HgBe3Se4 [P-43m, cubic] was studied in GGA-PBEsol, where its volume per atom equals 19.6 Å^3/atom.

Within DFT-LDA, Co2AlGe2 [P-3m1, trigonal] is found to have a near-Fermi-level density of states (DOS, window half-width ≈ 0.2 eV) of 0.361 states/eV per atom.

SrAu2MgSn [I-4m2] was studied in GGA-PBEsol, where its heat of formation equals -0.63 eV/atom.

Y2PdAg [P4/mmm] was studied in rev-vdW-DF2, where its volume per atom equals 22.3 Å^3/atom.

NaRuF6 [R-3] (+1% biaxial strain in the (0001) plane, other dimensions held) was studied in DFT-LDA, where its net magnetic moment μ equals 0.38 μB/atom.

Within GGA-PBEsol, BaCa4Bi2O2 [Pmm2] (remark: doubtful: the cell and its end members may not have kept one structure) is found to have a mixing energy relative to Ba5Bi2O2 and Ca5Bi2O2 in the P4/mmm structure of 47.95 meV atom⁻¹.

Measurements on unstrained GaN (F-43m) find a highest zone-centre phonon of 552 cm⁻¹. Within GGA-PBEsol, gallium nitride [R3m, rhombohedral] (ε_biax = +1.6% in the (0001) plane, all other strains zero) (remark: without LO-TO splitting) is found to have a top zone-centre optical mode of 682 cm⁻¹.

CdHg4S2Se3 [R3m] was studied in TASK, where its theoretical minimum direct band gap equals 0.146 eV.

YNiSi [P-6m2, hexagonal] was studied in GGA-PBEsol, where its θD^el equals 372.2 K.

Within r2SCAN+rVV10, ZnFeSe2 [P-4m2, tetragonal] (remark: not the ground state) is found to have a near-Fermi-level density of states (DOS, window half-width ≈ 0.2 eV) of 0.385 states/eV per atom, an average band velocity magnitude at EF of 2.298 10⁵ m/s, a spin polarization P close to the Fermi level of -99.89 % and a maximum site-projected spin moment of 3.419 Bohr magnetons.

half-Heusler TiPtGe [F-43m, cubic] (uniaxial strain ε = +1% along [111]) was studied in WC, where its theoretical minimum direct band gap equals 1.729 eV.

Within r²SCAN, YRhPO [P4/nmm] is found to have a mass density of 6.377 g/cm³, an average nearest-neighbor distance of 2.290 Å, a lattice parameter a of 3.931 Å, a length of lattice vector c of 8.049 Å and a mean Rh-site bond distance (CN = 4) of 2.337 Å.

LaZnSi [P4/nmm, tetragonal] was studied in r²SCAN, where its mass density equals 5.570 g/cm³, its average nearest-neighbor distance equals 2.789 Å, its lattice parameter a equals 4.396 Å, its length of lattice vector c equals 7.171 Å and its mean Si-site bond distance (CN = 4) equals 2.630 Å.

Within TASK, Ca2MgAsSb [Cmc21, orthorhombic] (pressure: 2 GPa) is found to have a theoretical band gap of 1.97 eV.

IrNiCu [P3m1] was studied in WC, where its net magnetic moment μ equals 0.20 μB/atom.

Within HSE, LaPtSn [P-6m2] (-3.6% biaxial strain in the (11-20) plane, other dimensions held) (remark: without LO-TO splitting) is found to have a top zone-centre optical mode of 199 cm⁻¹.

Within GGA-PBEsol, ScAgCd2 [Fm-3m] is found to have a near-Fermi-level density of states (DOS, window half-width ≈ 0.2 eV) of 0.434 states/eV per atom, an average band velocity magnitude at EF of 5.716 10⁵ m/s, a GH of 34.53 GPa, an E_VRH of 92.64 GPa, a stiffness matrix element C11 of 111.5 GPa and a stiffness matrix element C12 of 90.43 GPa.

Within GGA-PBEsol, NbRuNiAl [P4mm] (remark: without LO-TO splitting) is found to have a top zone-centre optical mode of 330 cm⁻¹.

Within HSE, cobalt digermanide [Cmce, orthorhombic] (remark: without LO-TO splitting) is found to have a top zone-centre optical mode of 300 cm⁻¹.

Within LMBJ, In5PSb4 [I-4] is found to have a theoretical minimum direct band gap of 0.440 eV.

KMg2BO3Cl2 [R32, rhombohedral] was studied in MS-B86bl, where its harmonic average of the effective mass of holes over crystal directions equals 4.011 m_e.

As measured, unstrained RbIO3 (R3m) has a band gap of 4.0 eV (powder). rubidium iodate [Pmn21, orthorhombic] (in the CsIO3 lattice) was studied in HSE, where its theoretical minimum direct band gap equals 4.540 eV.

2H-germanium (uniaxial strain ε = -1.5% along [1-100]) was studied in HLE17, where its theoretical band gap equals 0.00 eV.

Within HSE, VCu2 [Cmcm, orthorhombic] (in the VAu2 lattice) (remark: doubtful: the cell isn't fully relaxed) is found to have a net magnetic moment μ of 0.03 μB/atom.